Computed values

ZnCu<sub>2</sub>Ba<sub>2</sub>O<sub>2</sub>Se<sub>2</sub> (I4/mmm, tetragonal) was studied in DFT (r2SCAN), where its calculated band gap equals 0.67 eV. When it is measured, the band gap is 2.22 eV (powder, diffuse reflectance).
PbSi<sub>2</sub>Ge<sub>3</sub> (P3m1, trigonal) was studied in DFT (LDA), where its density of states within about 0.4 eV of the Fermi level equals 0.164 states/eV per atom.
Al<sub>7</sub>Ir (Pmmm, orthorhombic) was studied in PET-OMAD-S (machine-learned potential), where its volume equals 15.3 Å³/atom.
Within rSCAN, TlNaSe<sub>2</sub>S (Cm, monoclinic) is found to have a volume of 28.3 Å³/atom.
Within OFR2, BaAs2 (C2/c) is found to have a volume of 27.9 Å³/atom. In the lab, BaAs2 (Pc) shows a volume of 28.99 Å³/atom (diffraction).
Within PET-OMat-S (machine-learned potential), SnIrCa (P4/nmm, tetragonal) (ε<sub>biax</sub> = -1.5% in the (001) plane) is found to have a volume of 23.2 Å³/atom.
MgCuPd2 (P4/mmm) was studied in DFT (r2SCAN), where its formation energy equals -0.47 eV/atom.
Within MS-B86bl, BaSrMg (F-43m) is found to have a formation energy of 0.15 eV/atom.
Within optB88-vdW, Y<sub>6</sub>P<sub>3</sub>Te<sub>2</sub>S (C2/m, monoclinic) is found to have a volume of 24.7 Å³/atom.
Within r²SCAN+rVV10, AlGeTe<sub>3</sub> (P-31m, trigonal) is found to have a density of 5.367 g/cm³, a mean distance to the nearest neighbour of 2.591 Å, a lattice constant a of 6.935 Å, a lattice constant c of 7.167 Å and a mean distance from the Ge site to its 4 nearest neighbours of 2.529 Å.
Zn<sub>2</sub>PtNiSr (Cmcm, orthorhombic) was studied in DFT-PBEsol, where its bulk modulus equals 94 GPa.
Within DFT (r2SCAN), ZnGa<sub>3</sub>Ca<sub>2</sub> (Cm, monoclinic) is found to have a resistivity at 300 K of 28.9 μΩ cm.
NaLuS<sub>2</sub> (sodium lutetium sulfide) (R-3m, rhombohedral) (ε<sub>biax</sub> = -1.5% in the (0001) plane) was studied in OFR2, where its energy relative to the unstrained cell equals 4.274 meV/atom and its mean in-plane stress, positive in tension equals -2.094 GPa.
MoTa<sub>3</sub>Si<sub>2</sub> (Fmm2, orthorhombic) was studied in r²SCAN+SOC, where its volume equals 15.6 Å³/atom.
AgNa<sub>2</sub>I<sub>3</sub> (Immm, orthorhombic) was studied in rMGGAC (remark: doubtful), where its electron effective mass equals 0.68 m_e.
Within HSE06+D3(BJ), TiHf<sub>4</sub>S<sub>6</sub>Se<sub>4</sub> (P3m1, trigonal) (under uniaxial strain of +1% in the [1-100] direction) is found to have a calculated band gap of 0.86 eV.
Ca2CdSe2F2 (P-4m2) was studied in DFT (r2SCAN), where its density equals 4.618 g/cm³, its mean distance to the nearest neighbour equals 2.478 Å, its lattice constant a equals 3.901 Å, its lattice constant c equals 9.182 Å and its mean distance from the Ca site to its 4 nearest neighbours equals 2.342 Å.
Al<sub>2</sub>InYN<sub>4</sub> (I-4, tetragonal) was studied in PET-OMAD-S (machine-learned potential), where its volume equals 13.2 Å³/atom.
Within WC, MnBa<sub>2</sub>H<sub>7</sub> (Cm, monoclinic) is found to have a calculated smallest direct gap of 0.967 eV.
Al<sub>3</sub>Pd<sub>2</sub>RuZr<sub>3</sub> (P-62m, hexagonal) was studied in DFT-PBEsol, where its resistivity at 300 K equals 66.1 μΩ cm.
Within SCAN+rVV10, Al<sub>6</sub>PAs<sub>2</sub>Sb<sub>3</sub> (P3m1, trigonal) (ε<sub>biax</sub> = +1.5% in the (0001) plane) is found to have an energy relative to the unstrained cell of 5.075 meV/atom and a mean in-plane stress, positive in tension of 2.116 GPa.
Within TPSS, Hg<sub>3</sub>Mn<sub>5</sub>S<sub>8</sub> (P3m1, trigonal) (remark: not the ground state; doubtful: it includes the strain energy of another functional's geometry) is found to have a formation energy of -0.35 eV/atom.
HfSe (P6<sub>3</sub>/mmc, hexagonal) was studied in SevenNet-l3i5 (machine-learned potential), where its energy relative to the P-6m2 structure equals 61.99 meV/atom.
TaNb2C2 (R-3m) was studied in hybrid DFT (HSE06), where its density of states within about 0.2 eV of the Fermi level equals 0.266 states/eV per atom.
Within DD-RSH-CAM, Sr3Ti2SnO9 (P-3m1) (-3.6% uniaxial strain along [11-20]) is found to have a calculated band gap of 5.44 eV.
AlGa<sub>2</sub>N<sub>2</sub>P (Imm2, orthorhombic) (biaxially strained by +1.5% in the (100) plane, cell otherwise fixed) was studied in hybrid DFT (HSE06), where its calculated smallest direct gap equals 0.973 eV, its energy relative to the unstrained cell equals 6.973 meV/atom and its mean in-plane stress, positive in tension equals 5.363 GPa.
Within DFT-PBEsol, PdTe2 (Pa-3) is found to have a volume of 23.7 Å³/atom. In the lab, PdTe2 (P-3m1) shows a volume of 23.90 Å³/atom (113 K, diffraction).
Within optB88-vdW, Au5Cu (P-3m1) is found to have a density of states within about 0.2 eV of the Fermi level of 0.295 states/eV per atom.
Within BEEF-vdW, SnAg<sub>2</sub>MgS<sub>4</sub> (I-4, tetragonal) is found to have an electron effective mass of 0.18 m_e.
Si<sub>3</sub>GeSn<sub>2</sub> (I-4m2, tetragonal) (ε<sub>biax</sub> = +3% in the (001) plane) was studied in DFT (r2SCAN), where its volume equals 26.1 Å³/atom.
Within MACE-MPA-0 (machine-learned potential), VCrIr3Mn3 (P-6m2) is found to have a volume of 12.9 Å³/atom.
Within MACE-MPA-0+D3(BJ) (machine-learned potential), SnZrBr<sub>8</sub> (P2, monoclinic) is found to have a bulk modulus of 9 GPa.